Computed values

When InGaSb$_2$ (P3m1) is calculated with r2SCAN+rVV10, the formation energy is -0.17 eV per atom. When SbAgSn$_2$Al$_2$ (P$\bar{6}$m2) is calculated with SCAN (remark: doubtful: the k-mesh, or the interpolation on it, may be too coarse), the density of states within about 0.2 eV of the Fermi level is 0.371 states/eV per atom. We ran PET-OMat-S (machine-learned potential) on Ta$_2$ReMoP$_4$ (P3m1) and found that its formation energy is -0.66 eV per atom. We ran PBE on ZnAl (Cm) and found that its lattice constant a is 9.375 Å, its lattice constant b is 2.833 Å, its lattice constant c is 7.941 Å, its density is 4.816 g/cm³, its mean distance to the nearest neighbour is 2.805 Å and its β of the conventional cell is 115.0 °. When KNa$_2$SbBr$_6$ (P4/m) is calculated with PBE+D3(BJ), the formation energy is -1.28 eV per atom. We ran SevenNet-l3i5+D3(BJ) (machine-learned potential) on Sc$_4$AlN$_5$ (I4/mmm) and found that its lowest optical phonon at the zone centre (negative if imaginary) is -141.5 cm⁻¹. We ran PBE on InGaAs$_2$ (P3m1) (under biaxial strain of -1.5% in the (11$\bar{2}$0) plane) and found that its lattice constant a is 4.175 Å, its lattice constant c is 13.70 Å, its density is 5.304 g/cm³, its mean distance to the nearest neighbour is 2.536 Å, its shortest distance from As to its first shell of neighbours is 2.480 Å and its longest distance from As to its first shell of neighbours is 2.648 Å. When HfTiWN$_3$ (P3m1) is calculated with PET-MAD-S 1.6 (machine-learned potential) (remark: doubtful: it relaxed to a cell whose proportions differ from the given one's by over 8%), the shear modulus (Hill average) is 69.35 GPa, the Young's modulus (Hill average) is 188.1 GPa, the elastic constant C11 is 282.2 GPa, the elastic constant C12 is 159.5 GPa, the elastic constant C13 is 190.5 GPa and the elastic constant C33 is 342.1 GPa. Measurements on ZnS (P63mc) find an electron mass of 0.28 m_e (experimental value quoted from Madelung's 1992 compilation). When wurtzite ZnS (P6$_3$mc) is calculated with PBEsol (remark: doubtful), the electron effective mass is 0.17 electron masses. Experiment gives GaP (sphalerite, F-43m) a formation enthalpy of -24.8 kcal/mol (298 K, from cell with red phosphorus, emf). When hexagonal GaP is calculated with AM05 (remark: doubtful: it includes the strain energy of another functional's geometry), the formation energy is -0.40 eV per atom. In the lab, unstrained AlP (zincblende, F-43m) shows a smallest direct gap of 3.62 eV (298 K). When zinc blende AlP (+1% biaxial (110) strain at constant perpendicular cell length) is calculated with GW (G0W0@PBE), the theoretical smallest direct gap is 3.885 eV. When WMoTe4 (Pmma) (+0.5% uniaxial strain along [001]) is calculated with LDA, the theoretical band gap is 0.75 eV. We ran r2SCAN on CdZn$_3$SSe$_3$ (R3m) (uniaxial ε_[1$\bar{1}$00] = +2%, ε$_⊥$ = 0) and found that its mean distance to the nearest neighbour is 2.435 Å, its shortest distance from Zn to its first shell of neighbours is 2.379 Å and its longest distance from Zn to its first shell of neighbours is 2.495 Å. When a sheet of MoSeTe is calculated with PBE, the work function is 4.53 eV. We ran PBE on AlSb (P4/mmm) and found that its lowest optical phonon at the zone centre (negative if imaginary) is 105.8 cm⁻¹. We ran LDA on LiMgIn2 (F-43m) (remark: doubtful: it includes the strain energy of another functional's geometry) and found that its formation energy is -0.13 eV per atom. We ran LDA (VWN) on FeNi2O4 (Fd-3m) (remark: doubtful) and found that its theoretical band gap is 0.00 eV. When PtMn$_2$ (Immm) (same cell size and shape as PtNi$_2$) is calculated with PBEsol, the theoretical band gap is 0.00 eV. We ran PBE on WN (P6$_3$/mmc) and found that its longitudinal speed of sound in a polycrystal is 6.582 km/s, its transverse speed of sound in a polycrystal is 3.844 km/s and its elastic Debye temperature is 587.3 K. When a sheet of W$_2$Se$_3$S is calculated with PBE, the lattice constant a is 6.569 Å, the lattice constant b is 11.38 Å, the mean distance to the nearest neighbour is 2.481 Å, the height between the outermost atoms is 3.451 Å, the shortest distance from W to its first shell of neighbours is 2.414 Å and the longest distance from W to its first shell of neighbours is 2.556 Å. When Cs2Cd3As2Se (P6/mmm) is calculated with PBE (remark: without LO-TO splitting), the highest zone-center phonon is 277 cm⁻¹. We ran PBE on Mg$_4$SnSiO$_8$ (F$\bar{4}$3m) (under biaxial strain of +3% in the (001) plane) and found that its density is 3.991 g/cm³, its mean distance to the nearest neighbour is 1.893 Å, its shortest distance from Sn to its first shell of neighbours is 1.976 Å, its longest distance from Sn to its first shell of neighbours is 1.976 Å and its strain normal to the (001) plane is -2.699 %. In the lab, CuGaS2 (chalcopyrite, I-42d) shows a highest zone-centre phonon of 372 cm⁻¹ (Raman spectroscopy). We ran MACE-MPA-0 (machine-learned potential) on CuGaS$_2$ (P6$_3$/mmc) (remark: without LO-TO splitting) and found that its highest zone-center phonon is 463 cm⁻¹. We ran PET-OMat-S (machine-learned potential) on RuNbO4 (Cmmm) and found that its volume is 11.5 Å³ per atom.